Simulation summary

cubic MgZrRuGa (F-43m, cubic); PBEsol; volume: 16.6 Å³ per atom
RbKMnF4 (I4mm), +3% biaxial strain in the (100) plane; PBE; hole mass (harmonic mean over directions): 1.314 m_e; largest spin moment on one atom: 4.465 μB; energy relative to the unstrained cell: 6.245 meV/atom; mean in-plane stress, positive in tension: 1.960 GPa
cubic Mn3Zn2C (P4132, cubic); PBE; lattice constant a: 6.441 Å
tetragonal In2SbF (P4/nmm, tetragonal); PBEsol; density: 6.459 g/cm³; mean distance to the nearest neighbour: 2.720 Å; lattice constant a: 4.012 Å; lattice constant c: 11.83 Å; mean distance from the Sb site to its 5 nearest neighbours: 3.011 Å
GeBiAsTe4 (I-4m2), on the lattice of GeBiSbTe4; revTPSS (remark: doubtful); density of states within about 0.2 eV of the Fermi level: 0.324 states/eV per atom
orthorhombic FePb2TaO6 (Pmma, orthorhombic); PBEsol (remark: not the ground state; doubtful); density of states within about 0.4 eV of the Fermi level: 0.206 states/eV per atom; spin polarisation near the Fermi level: -46.56 %
CsCl-type FeTi; PBEsol; energy of formation: -0.48 eV per atom [lab value: formation enthalpy -45 kJ/mol (298 K, solution calorimetry in liquid Al)]
Rb4SeS4 (P-43m); MACE-MPA-0 (machine-learned potential); volume: 35.8 Å³ per atom
tetragonal BaTiO3 (I4/m, tetragonal), +2% biaxial strain in the (001) plane; PET-OMat-S (machine-learned potential); volume: 16.3 Å³ per atom [lab value: unstrained BaTiO3 (R3m): volume 12.84 Å³/atom (diffraction)]
trigonal PdNiIn3 (P3m1, trigonal), -0.75% uniaxial strain along [11-20]; PBEsol; calculated band gap: 0.00 eV
RuRhAl2 (P4/mmm), +1% uniaxial strain along [110]; PBE; mean transverse strain: -0.247 %
trigonal WSiC2 (P3m1, trigonal), +2.25% biaxial strain in the (0001) plane, other dimensions held; PBEsol+SOC; density of states within about 0.2 eV of the Fermi level: 0.259 states/eV per atom; mean Fermi velocity: 4.503 10⁵ m/s
monoclinic PdNi3Ge4 (Pm, monoclinic), at 3 GPa; PBEsol; density of states within about 0.2 eV of the Fermi level: 0.332 states/eV per atom
Hf3ZrC2N2 (C2/m), +1.2% biaxial strain in the (001) plane; PBE; density of states within about 0.2 eV of the Fermi level: 0.241 states/eV per atom; energy relative to the unstrained cell: 5.814 meV/atom; mean in-plane stress, positive in tension: 6.311 GPa
L12 Ni3Ge (Pm-3m), on the lattice of Ni3Mn; MS2 (remark: doubtful); density of states within about 0.2 eV of the Fermi level: 0.509 states/eV per atom; spin polarisation near the Fermi level: -43.71 %
trigonal AlBNAs (P3m1, trigonal); rev-vdW-DF2; energy of formation: -0.34 eV per atom